Simulation summary

We ran DFT (r2SCAN) on Ba₂SnO₃ (space group P2₁/c, monoclinic) and found that its atomic volume is 21.1 Å³ per atom.
We ran DFT (r2SCAN) on Na₂LiAlH₆ (space group P2₁/c, monoclinic) and found that its atomic volume is 9.7 Å³ per atom.
When RbCr₃O₅ (space group C2/m, monoclinic) is calculated with DFT (r2SCAN), the atomic volume is 11.6 Å³ per atom.
When Zr₃AsN₃ (space group P6₃/mcm, hexagonal) is calculated with DFT (r2SCAN), the atomic volume is 16.3 Å³ per atom.
When CaYPd6 (space group Fm-3m) is calculated with DFT (r2SCAN), the atomic volume is 17.1 Å³ per atom.
We ran DFT (r2SCAN) on BaSc₃InN₂ (space group P4/nmm, tetragonal) and found that its atomic volume is 20.1 Å³ per atom.
When Cd₂BeTe₃ (space group Cmc2₁, orthorhombic) is calculated with r2SCAN+rVV10, the atomic volume is 29.9 Å³ per atom.
We ran DFT (r2SCAN) on SrLaSc₃RuSn₂ (space group P4/mmm, tetragonal) and found that its atomic volume is 26.9 Å³ per atom.
We ran HSEsol on CaCdIn(OH)S₃ (space group R3̄m, rhombohedral) and found that its atomic volume is 18.1 Å³ per atom.
We ran DFT-PBEsol on UHf₃C₄ (space group P4/nmm, tetragonal) and found that its atomic volume is 12.8 Å³ per atom.
When PbS₃ (space group P4̄2₁m, tetragonal) is calculated with rev-vdW-DF2, the atomic volume is 22.1 Å³ per atom.
When wurtzite GaAs (space group P63mc) is calculated with DFT (r2SCAN), the atomic volume is 22.8 Å³ per atom. Measurements on GaAs (F-43m) find a volume of 22.59 Å³/atom (diffraction).